Computed values

With r²SCAN-L, we obtain for CoNi2Al4 (space group C2/m) a calculated band gap of 0.00 eV.
Calculations on TiV2 (space group P63/mmc) with r2SCAN yield a lattice constant a of 5.058 Å, a lattice constant c of 7.968 Å, a density of 5.634 g/cm³, a mean distance to the nearest neighbour of 2.597 Å and a shortest distance between two atoms of 2.449 Å.
With PET-OMat-S (machine-learned potential), we obtain for a neutral N vacancy (site 5 of 5) in In2B3N5 (space group Cm) (30-atom cell, from the pure elements) a defect formation energy of 4.03 eV.
With HSE06, we obtain for MgTi4O8 (space group F-43m) a calculated band gap of 0.00 eV.
With HSE06, we obtain for a (100)-oriented surface of Ga5As2Sb3 (space group I-4m2) (6.3 Å thick film) a mean distance to the nearest neighbour of 2.555 Å, a distance between the film's outermost nuclei of 4.858 Å and a shortest distance between two atoms of 2.453 Å.
Calculations on Zn3S2Te (space group P63mc) with r2SCAN yield a volume of 22.4 Å³/atom.
Calculations on a (100)-oriented surface of Sr2Pd (space group I4/mcm) (11.1 Å thick film) with HISS (remark: doubtful: it includes the strain energy of another functional's geometry) yield a surface energy of 0.27 J/m2.
With HSE06+D3, we obtain for a sheet of digallium pentatelluride (space group C2/m) (2 layers thick) a calculated band gap of 1.26 eV. Experiment gives Ga2Te5 (I4/m) a smallest direct gap of 1.36 eV (film, optical absorption corrected for scattering).
Calculations on a neutral native In interstitial in Co3In2O8 (space group C2/m) (cell size N_atoms = 26) with r2SCAN yield a largest shift of a host atom of 2.421 Å.
Calculations on an In substitutional on Pd in LaPt4Pd (space group P-6m2) (substituted fraction x = 1/6) with HSE06 yield a density of states within about 0.4 eV of the Fermi level of 0.512 states/eV per atom.
With PBEsol, we obtain for Ba4SnPbBi5 (space group Pm) an energy of formation of -0.69 eV/atom.
With MS2, we obtain for InGa2Al2B3P8 (space group P2) an energy of formation of -0.27 eV/atom.
Calculations on a Si substitutional on B (site 6 of 6) in B6As5Sb (space group Pm) (substituted fraction x = 1/24) with PBEsol yield a calculated widest gap near the Fermi level of 0.712 eV and a calculated gap between filled and empty levels of 0.000 eV.
With HSE06, we obtain for a N substitutional on O (next to 2 Ge and 1 Hf) in HfSnGe2O8 (space group Cmmm) (substituted fraction x = 1/32) a calculated widest gap near the Fermi level of 3.315 eV, a calculated gap between filled and empty levels of 3.315 eV, a net spin moment of the cell of 1 μB and a largest spin moment on one atom of 0.739 μB.
Calculations on a W substitutional on Nb in 2H-niobium(IV) sulfide (space group P63/mmc) (substituted fraction x = 1/8) with PET-OMat-S (machine-learned potential) (remark: doubtful: it includes the strain energy of another functional's geometry) yield a substitution energy of 0.69 eV.
Calculations on Sr2AuGa4Ge3 (space group P-4m2) with PBEsol yield a density of states within about 0.4 eV of the Fermi level of 0.313 states/eV per atom.
With PET-OMat-S (machine-learned potential), we obtain for a (101)-oriented surface of Ni5Cu (space group P4/mmm) (9.6 Å thick film) a surface energy of 2.24 J/m2.
Calculations on a neutral Sb-on-Al antisite in InAlSb2 (space group P-4m2) (32-atom supercell, referenced to the pure elements) with PBEsol yield a defect formation energy of 1.60 eV.
Calculations on the (100) surface of GdMn2Si2 (space group I4/mmm) (5.8 Å film) with PBEsol yield a density of states within about 0.2 eV of the Fermi level of 0.928 states/eV per atom, a spin polarisation near the Fermi level of -28.16 % and a largest spin moment on one atom of 6.876 μB.
With r2SCAN, we obtain for a Hg substitutional on In in MgHf4InC2 (space group P-6m2) (substituted fraction x = 1/4) a change in volume per atom of -0.220 %.
Calculations on a (010)-oriented surface of Hf3Rh2PdGaAl2 (space group Amm2) (12.4 Å thick film) with r2SCAN yield a mean distance to the nearest neighbour of 2.628 Å, a distance between the film's outermost nuclei of 10.78 Å and a shortest distance between two atoms of 2.539 Å.
With MACE-MPA-0 (machine-learned potential), we obtain for Sr6AgMg (space group Fmmm) a volume of 44.5 Å³/atom.
Calculations on a (010)-oriented surface of Ir2Pt (space group Cmcm) (11.6 Å thick film) with HSE12s yield a work function of 5.79 eV.
Calculations on Ca4MgGa3 (space group P4/mmm) with HSE06 yield a density of states within about 0.4 eV of the Fermi level of 0.375 states/eV per atom.